According to DFT-r2SCAN, alpha-Fe2O3 [R-3c] has a volume of 10 Å³ per atom. In experiments on it, the volume is 10.04 Å³/atom (diffraction).